Calculated properties

When MnNa2GeS4 in I-42m, No. 121 (-1.2% (110) biaxial strain) is calculated with MACE-MPA-0 (machine-learned potential), the volume is 21.0 Å³/atom. When GeSc2SeTe3 in Imm2, No. 44 is calculated with PET-OMAD-S (machine-learned potential), the volume is 26.6 Å³/atom. When Zn2MgO3 in Imm2, No. 44 is calculated with mBJ, the calculated band gap is 3.31 eV. Experimentally, Zn2MgO3 (alloy, P63mc) has a band gap of 3.99 eV (film, optical transmission). When WVO5 in Pmn2_1, No. 31 is calculated with MACE-MPA-0 (machine-learned potential) (remark: without LO-TO splitting), the highest zone-center phonon frequency is 821 cm-1.